Computed values

According to r2SCAN, n = 3 Ruddlesden–Popper Sr4Ti3O10 (under biaxial strain of -1% in the (001) plane) has a calculated minimum direct band gap of 2.639 eV.

At the PBEsol level, Zr8AgAuIn2 (No. 12) (under biaxial strain of +3% in the (001) plane) shows a softest optical mode frequency at q = 0 (negative if unstable) of 65.90 cm⁻¹.

According to r2SCAN, FeN2 (No. 58) (remark: doubtful: it relaxed to a cell whose proportions differ from the given one's by over 8%) has a total magnetic moment per atom of 0.6 μB/atom.

At the PET-OMAD-S (machine-learned potential) level, Rb3NaI8 (No. 8) (remark: without LO-TO splitting) shows an ω_max(Γ) of 160 cm⁻¹.

According to HSE06, AgBSe2 (No. 122) has an a of 5.774 Å, a c lattice constant of 9.154 Å, a density ρ of 6.021 g/cm3, an average nearest-neighbor distance of 2.226 Å and a mean separation ⟨d⟩ between selenium and its 2 closest neighbors of 2.082 Å.

At the LDA level, Ti2S3 (No. 12) shows a DOS within ~0.2 eV of EF of 0.621 states/eV per atom.

At the PBEsol level, Sr5MgSe4S2 (C2/m) shows a bulk modulus of 49 GPa.

According to LAK, TiRhAs (F-43m) has a formation energy from the elements of -0.9 eV per atom.

According to HSE06, Al7P2As3Sb2 (No. 160) has an atomic volume of 24 Å³/atom.

According to r2SCAN, L11 PtCu (R-3m) (remark: without LO-TO splitting) has an ω_max(Γ) of 238 cm⁻¹.

According to HSE06+D3, BSe (No. 42) has an a of 3.219 Å, a b-axis length of 14.79 Å, a c lattice constant of 5.571 Å, a density ρ of 4.498 g/cm3 and an average nearest-neighbor distance of 1.893 Å.

According to rVV10, ZrSSe (No. 11) (under biaxial strain of +0.75% in the (100) plane) has a softest optical mode frequency at q = 0 (negative if unstable) of 61.21 cm⁻¹.

At the PET-OMat-S (machine-learned potential) level, Cs2HgGeS4 (No. 5) shows a formation energy from the elements of -0.7 eV per atom.

At the PBEsol level, ZrTiAg (No. 107) shows a softest optical mode frequency at q = 0 (negative if unstable) of 124.9 cm⁻¹.

According to HSE06, FeNi3 (I4/mmm) has a DOS within ~0.2 eV of EF of 0.301 states/eV per atom, a spin polarization near the Fermi level of -30.91 % and a max. atomic spin moment ms of 3.457 μB. Measurements on FeNi3 (phase not stated) find an ordered moment of 2.91 μB (for Fe).

At the PBEsol level, K2Li2SnTe4 (No. 42) shows an atomic volume of 31 Å³/atom.

At the HSE12s level, B20 NiSi (P213) shows an atomic volume of 11 Å³/atom. Measurements on NiSi (Pnma) find a volume of 12.09 Å³/atom (diffraction).

According to optB88-vdW, BaSrBiTaO6 (No. 146) has a formation energy from the elements of -2.9 eV per atom.

According to r²SCAN+D3(BJ)-ATM, AlGaSe5 (No. 82) (under 0.5 GPa) has a softest optical mode frequency at q = 0 (negative if unstable) of 93.60 cm⁻¹, a relative permittivity εr (electronic contribution, averaged over directions) of 9.199, a static refractive index n(0) averaged over directions of 3.033 and a double refraction (ne − no) of -0.687.

At the r²SCAN+D3(BJ)-ATM level, AlIn3N2PAs (No. 1) (-2% axial strain in the [001] direction) shows an atomic volume of 19 Å³/atom.

According to optB88-vdW, SnGe3S8 (No. 12) has a calculated minimum direct band gap of 0.536 eV.

At the PBEsol level, In2SnO5 (No. 63) shows an average electron effective mass of 0.20 mₑ.

According to PBEsol+SOC, CsErS2 (No. 166) (under biaxial strain of -2.4% in the (0001) plane) has a max. atomic spin moment ms of 2.620 μB and a max. abs. orbital moment on a single atom of 4.078 μB.

According to PBEsol, GaAl3N4 (No. 215) (under biaxial strain of -0.75% in the (001) plane) has a softest optical mode frequency at q = 0 (negative if unstable) of 242.4 cm⁻¹, a lattice thermal conductivity at 300 K, averaged over x, y and z of 122.7 W m-1 K-1, a 300 K lattice thermal conductivity (LTC) transverse to the c axis of 120.7 W m-1 K-1, a c-axis component of the lattice thermal conductivity tensor at 300 K of 126.7 W m-1 K-1 and a mean phonon thermal conductivity κph at 300 K, excluding phonon-isotope scattering of 128.9 W m-1 K-1.